Simulation summary

Task: estimate the SevenNet-l3i5 (machine-learned potential) result for YAlO$_{3}$ (R32).
Answer: stiffness matrix element C44 67.42 GPa, maximum zone-centre phonon frequency ω$_{max}$ of the modelled cell 689.0 cm^-1, ν$_{H}$ 0.310, longitudinal sound velocity v$_{l}$ (polycrystalline) 7.429 km/s, S-wave velocity of the polycrystalline material 3.898 km/s and θ$_{D}$ from the mean sound velocity 572.2 K
As measured, YAlO3 (Pnma) has a longitudinal speed of sound of 8.13 km/s (at room temperature, from the elastic moduli and density). As measured, YAlO3 (perovskite structure, Pnma) has a transverse speed of sound of 4.57 km/s (polycrystal).

Task: estimate the SevenNet-0 (machine-learned potential) result for Fe$_{3}$Cu$_{3}$Al$_{2}$ (R$\bar{3}$m).
Answer: stiffness matrix element C44 31.45 GPa

Q: What does MACE-MPA-0 (machine-learned potential) give for ordered AlP$_{0.25}$As$_{0.5}$Sb$_{0.25}$ (R3m)?
A: The stiffness matrix element C44 is 29.68 GPa, the ν$_{H}$ is 0.311, the Vickers hardness predicted by an empirical model is 4.935 GPa, the longitudinal sound velocity v$_{l}$ (polycrystalline) is 5.785 km/s, the S-wave velocity of the polycrystalline material is 3.030 km/s and the θ$_{D}$ from the mean sound velocity is 350.1 K.

Q: What does PET-OMat-S (machine-learned potential) give for ordered Hf$_{0.2}$Zr$_{0.8}$ (P$\bar{6}$m2)?
A: The stiffness matrix element C44 is 31.34 GPa and the ν$_{H}$ is 0.330.

Task: estimate the PET-OMat-S (machine-learned potential) result for Ga$_{2}$AlP$_{2}$Sb (P3m1).
Answer: stiffness matrix element C44 31.87 GPa, ν$_{H}$ 0.258, Vickers hardness predicted by an empirical model 5.429 GPa, longitudinal sound velocity v$_{l}$ (polycrystalline) 5.184 km/s, S-wave velocity of the polycrystalline material 2.962 km/s and θ$_{D}$ from the mean sound velocity 341.4 K

Q: What does EAM (force field) give for CoPtCu (P3m1)?
A: The stiffness matrix element C44 is 44.76 GPa, the ν$_{H}$ is 0.365, the longitudinal sound velocity v$_{l}$ (polycrystalline) is 4.085 km/s, the S-wave velocity of the polycrystalline material is 1.881 km/s and the θ$_{D}$ from the mean sound velocity is 272.4 K.

Task: estimate the PET-OMAD-S (machine-learned potential) result for W$_{2}$MoCrN$_{4}$ (P$\bar{3}$m1).
Answer: stiffness matrix element C44 230.3 GPa and ν$_{H}$ 0.254

Task: estimate the PET-MAD-S 1.6 (machine-learned potential) result for Zr$_{3}$Ge$_{3}$N$_{8}$ (R$\bar{3}$m).
Answer: stiffness matrix element C44 73.69 GPa

Q: What does MACE-MPA-0+D3(BJ) (machine-learned potential) give for YSc2AlO6 (R3)?
A: The stiffness matrix element C44 is 81.25 GPa, the maximum zone-centre phonon frequency ω$_{max}$ of the modelled cell is 649.4 cm^-1, the ΔE$_{mix}$ vs. R3 YAl$_{3}$O$_{6}$ and R3 YSc$_{3}$O$_{6}$ is 45.31 meV per atom, the ν$_{H}$ is 0.303, the longitudinal sound velocity v$_{l}$ (polycrystalline) is 8.078 km/s and the S-wave velocity of the polycrystalline material is 4.297 km/s.

Q: What does MACE-MPA-0+D3(BJ) (machine-learned potential) give for Mg3ZnGe2O8 (P-3m1)?
A: The stiffness matrix element C44 is 49.75 GPa, the maximum zone-centre phonon frequency ω$_{max}$ of the modelled cell is 752.6 cm^-1, the ν$_{H}$ is 0.324, the longitudinal sound velocity v$_{l}$ (polycrystalline) is 6.395 km/s, the S-wave velocity of the polycrystalline material is 3.264 km/s and the θ$_{D}$ from the mean sound velocity is 487.5 K.

Task: estimate the MACE-MPA-0 (machine-learned potential) result for ordered Mg$_{0.25}$Cd$_{0.25}$Zn$_{0.5}$O (P3m1).
Answer: stiffness matrix element C44 26.65 GPa, ν$_{H}$ 0.366, longitudinal sound velocity v$_{l}$ (polycrystalline) 5.468 km/s, S-wave velocity of the polycrystalline material 2.514 km/s and θ$_{D}$ from the mean sound velocity 354.9 K

Q: What does MACE-MPA-0 (machine-learned potential) give for ordered Hf$_{0.5}$Zr$_{0.5}$GeO$_{4}$ (I$\bar{4}$)?
A: The stiffness matrix element C44 is 72.73 GPa, the ν$_{H}$ is 0.312, the longitudinal sound velocity v$_{l}$ (polycrystalline) is 6.869 km/s, the S-wave velocity of the polycrystalline material is 3.591 km/s and the θ$_{D}$ from the mean sound velocity is 542.6 K.